Computed values

formula & space group & system & method & remark & result & experiment \\
\hline
tetragonal Ru2YGeP & I4mm, #107 & - & HISS & - & calculated E_g 0.0 eV & - \\
NiAs-type barium oxide & - & -3% equibiaxial strain in (10-10) & PBEsol & - & energy difference ΔE with respect to the unstrained lattice 16.22 meV per atom; half-trace of the in-plane stress tensor (compression negative) -4.269 GPa & - \\
monoclinic NaCrHfTe4 (sodium chromium hafnium telluride) & Cm, #8 & ferromagnetic (010) sheets with alternating magnetization & r²SCAN & - & cell volume per atom 31 Å³ per atom & - \\
tetragonal TcTlCsFCl5 & P4mm, #99 & - & PBEsol & - & ΔE_f -1.3 eV per atom & - \\
triclinic MgAs4O8 & P-1, #2 & - & HSE06 & - & ΔE_f -1.3 eV per atom & - \\
tetragonal Ti3TaRu3Co intermetallic & P4mm, #99 & - & HSE06 & doubtful: it includes the strain energy of another functional's geometry & ΔE_f -0.8 eV per atom & - \\
trigonal W3Si5C8 & P3m1, #156 & - & r²SCAN & - & cell volume per atom 11 Å³ per atom & - \\
K2SnHfSe4 & Imma & - & B1WC & doubtful: it includes the strain energy of another functional's geometry & total energy with respect to the P2/m configuration with 46% unlike-atom pairs 19.31 meV per atom & - \\
rhombohedral GeSi8C & R3m, #160 & fixed SnSi8C cell & r²SCAN & - & average nearest-neighbor distance 2.259 angstrom; ⟨d⟩ from the Ge site to its 4 NNs 2.386 angstrom & - \\
CdZnSnO4 & P2/m & - & PBEsol & - & photon energy at which the absorption coefficient reaches 10 μm⁻¹ 2.666 eV; optical reflectance for 589 nm light 17.71 %; refractive index at 589 nm 2.418; extinction coefficient at 589 nm 0.268; refractive index at 193 nm 2.219; extinction coefficient at 193 nm 0.898 & - \\
CrTa4NbC6 & P2/m & - & PBEsol & - & mean density of states in a window of roughly ±0.4 eV centred on E_F 0.382 states/eV per atom; spin polarisation near the Fermi level 7.80 %; Hill shear modulus 211.6 GPa; Hill Young's modulus E_H 518.8 GPa; largest on-site spin moment 1.568 Bohr magnetons; Poisson's ratio (Hill) 0.226 & - \\
tetragonal UIr2Si2 (uranium iridium silicide) & P4/nmm, #129 & - & PBEsol & not the ground state & density ρ 13.96 g/cm³; average nearest-neighbor distance 2.512 angstrom; lattice constant a 4.059 angstrom; lattice parameter c 9.803 angstrom; mean radius of the first coordination shell around the iridium site 2.394 angstrom & a = 4.087, c = 9.829 Å (CaBe2Ge2 type) \\
tetragonal germanium tetraiodide & I-42m, #121 & at 6 gigapascals & MACE-MPA-0+D3(BJ) (machine-learned potential) & - & cell volume per atom 32 Å³ per atom & GeI4 (Pa-3) at ambient pressure: volume = 42.02 Å³/atom (diffraction) \\
tetragonal Ca3Sn2O7 (calcium tin oxide) & I4/mmm, #139 & - & OFR2 & - & calculated E_g 2.5 eV & - \\
rhombohedral chromium dioxide & R3m, #160 & - & r²SCAN+D3(BJ) & - & Hill shear modulus 58.51 GPa; Hill Young's modulus E_H 148.2 GPa; C11 489.8 GPa; C12 168.4 GPa; C13 13.18 GPa; C33 58.54 GPa & - \\
tetragonal IrRh2Pt12 intermetallic & I4/m, #87 & at 20 gigapascals & r²SCAN & doubtful & refractive index at 589 nm 2.102 & - \\
Ti3GaC & Pm-3m & +3% biaxial strain in the (001) plane & PBEsol+SOC & - & mean density of states in a window of roughly ±0.2 eV centred on E_F 0.723 states/eV per atom & - \\
trigonal Sr2CN2F2 & P-3m1, #164 & - & PET-MAD-S 1.6 (machine-learned potential) & - & C44 5.22 GPa; Poisson's ratio (Hill) 0.401 & - \\
Mg3WPd12 & P4/mmm & at 6 GPa & r²SCAN & - & lattice constant a 3.871 angstrom; lattice parameter c 15.63 angstrom; density ρ 10.88 g/cm³; average nearest-neighbor distance 2.716 angstrom; minimum first-shell distance around W 2.696 angstrom; d_max from W to its first coordination shell 2.737 angstrom & - \\
tetragonal Bi5GeS4 & I4/m, #87 & - & SevenNet-l3i5 (machine-learned potential) & - & ΔE_f -0.1 eV per atom & - \\
cubic Co2NiAl intermetallic & Fm-3m, #225 & uniaxial strain ε = +1.6% along [111] & PBEsol & - & cell volume per atom 11 Å³ per atom & - \\
KAuPSe3 & C2/m & +2.4% uniaxial strain along [100] & HSE06 & - & lattice constant a 12.80 angstrom; unit cell dimension b 7.336 angstrom; lattice parameter c 8.194 angstrom; density ρ 4.790 g/cm³; average nearest-neighbor distance 2.435 angstrom; minimum first-shell distance around Se 2.134 angstrom & KAuPSe3 (C2/m): a = 12.289, b = 7.21, c = 8.107 Å (single crystal, 298 K, single-crystal X-ray diffraction, on the paper's own axes) \\
Ca2ScTaO6 & P4/mmm & - & PBEsol & - & cell volume per atom 13 Å³ per atom & - \\
trigonal OsBa3Sb2O6 & P-3m1, #164 & - & r²SCAN & - & ΔE_f -1.8 eV per atom & - \\
trigonal ScInPbCl6 (scandium indium lead chloride) & P312, #149 & - & r²SCAN & - & cell volume per atom 32 Å³ per atom & - \\
rhombohedral Bi2S2Te & R3m, #160 & - & rev-vdW-DF2 & - & B_0 35 GPa & - \\
trigonal InSiO3 & P-31m, #162 & - & SevenNet-l3i5 (machine-learned potential) & - & lowest zone-centre optic mode frequency (negative when imaginary) 66.33 cm-1 & - \\
NiGeO3 & R-3 & - & rigid-ion Morse (force field) & without LO-TO splitting & maximum zone-center phonon frequency (no LO-TO splitting) 869 cm-1 & - \\
tetragonal Co2PdNi9 intermetallic & P4/mmm, #123 & - & r²SCAN & - & magnetic moment 0.9 μ_B/atom & - \\
Ba2MnTaO6 & Fm-3m & - & MGGAC & - & mean density of states in a window of roughly ±0.2 eV centred on E_F 0.174 states/eV per atom; spin polarisation near the Fermi level 100 %; largest on-site spin moment 3.847 Bohr magnetons & - \\
tetragonal Ca2Sr2Sb2Te & I4/mmm, #139 & - & MACE-MPA-0 (machine-learned potential) & - & lowest zone-centre optic mode frequency (negative when imaginary) -34.35 cm-1 & - \\
orthorhombic Hf5C4P & Immm, #71 & - & r²SCAN & - & B_0 216 GPa & - \\